First-principles data

ordered Pd2Ge0.75Si0.25 [#187] by LAK -> calculated band gap 0.00 eV
ordered Na0.8Li0.2Br [#139], +1% uniaxial strain along [001], other dimensions held by HSEsol -> calculated band gap 5.10 eV
CoFeSi4 [#166], +2.4% uniaxial strain along [1-100], other dimensions held by vdW-DF -> calculated band gap 0.00 eV
Hf2O8TiZr [#8], at 2 GPa by rSCAN -> calculated band gap 3.40 eV
rock-salt cadmium monosulfide by TPSS -> calculated band gap 0.51 eV [expt.: CdS (phase not stated): band gap = 2.42 eV (direct, bulk)]
AgLaO2 [#187] by RPBE -> calculated band gap 0.00 eV
trigermanium tetranitride [#159] by DFT-PBEsol -> calculated band gap 2.24 eV
Al2GaIn3N6 [#156], +1.6% uniaxial strain along [11-20] by RPBE -> calculated band gap 0.49 eV
Ba2CaHf3O9 [#38], +2.4% uniaxial strain along [100], other dimensions held by DFT-PBE -> calculated band gap 3.55 eV
CdS3Zn2 [#156], -2.4% uniaxial strain along [1-100] by RPBE -> calculated band gap 1.54 eV
KLiN2Pb [#115] by DFT-HSE06 -> calculated band gap 0.81 eV
BaO6PbTi2 [#38], -1.5% biaxial strain in the (001) plane by HSE03 -> calculated band gap 3.21 eV
Ge2HfO8Zr [#82], -2% biaxial strain in the (001) plane by DFT-PBEsol -> calculated band gap 4.11 eV
Al2BiO6Sc [#146] by DFT-PBE -> calculated band gap 3.00 eV
TiO2 [P42/nmc], on the lattice of HfO2 by DFT-PBEsol -> calculated band gap 1.74 eV [expt.: unstrained TiO2 (phase not stated): band gap = 3.0 eV (298 K)]
Sr2PdWO6 [Fm-3m] by DFT-HSE06 -> calculated band gap 0.00 eV
rutile germanium(IV) oxide, +6.75% shear strain between [100] and [001] by GW (G0W0 from PBE) -> calculated band gap 3.03 eV [expt.: unstrained GeO2 (rutile, P42/mnm): band gap = 4.68 eV (10 K, optical absorption)]
gamma-pentatantalum trisilicide, -2% biaxial strain in the (0001) plane by PW91 -> calculated band gap 0.00 eV [expt.: unstrained Ta5Si3 (hexagonal, P63/mcm): band gap = 0 eV (metallic, no gap)]
ordered MoSe0.5Te1.5 [#156], -1% biaxial strain in the (0001) plane by DFT-HSE06 -> calculated band gap 1.11 eV
ordered Sc0.5In0.5N [#166], -0.75% biaxial strain in the (0001) plane by WC -> calculated band gap 1.78 eV
FeB-type TiSi [Pnma], +3% uniaxial strain along [010] by DFT-r2SCAN -> calculated band gap 0.00 eV [expt.: unstrained TiSi (Pnma): band gap = 0 eV (metallic, no gap)]
BaO6SnTi2 [#225] by DFT-PBE -> calculated band gap 1.45 eV
Al2Cu3Rh3 [#166], at 2 GPa by DFT-PBE -> calculated band gap 0.00 eV
elemental sulfur [#152], +2.25% biaxial strain in the (0001) plane, other dimensions held by GW (G0W0 from PBEsol) -> calculated band gap 3.24 eV [expt.: unstrained S (native sulfur, Fddd): band gap = 2.6 eV (approximate)]
In3P2Sb [#156] by LDA+SOC -> calculated band gap 0.00 eV
ordered Ta0.4Nb0.6N [#71] by DFT-PBE -> calculated band gap 0.00 eV
Na2O [Fm-3m] by optB88-vdW -> calculated band gap 2.03 eV
PbGe3Se4 [Pm], +3% biaxial strain in the (001) plane by GW (G0W0 from PBE) -> calculated band gap 1.25 eV
Ge2Sc2Te5 [#164], +3% biaxial strain in the (0001) plane by DFT-PBE -> calculated band gap 0.70 eV
ordered GeS0.5Se0.5 [#166], at 0.5 GPa by HSE06@PBE (remark: doubtful: the step to a band edge, which was taken from another method's bands, may not hold here) -> calculated band gap 0.00 eV [expt.: GeS0.5Se0.5 (alloy, Pnma) at ambient pressure: band gap = 1.38 eV (polarised absorption and photoreflectance)]
AlB3N4 [#6], +3.6% shear strain between [100] and [010] by GFN1-xTB (tight binding) -> calculated band gap 0.86 eV
Cd3Mg4O7 [#44], -1% uniaxial strain along [010] by DFT-PBEsol -> calculated band gap 1.18 eV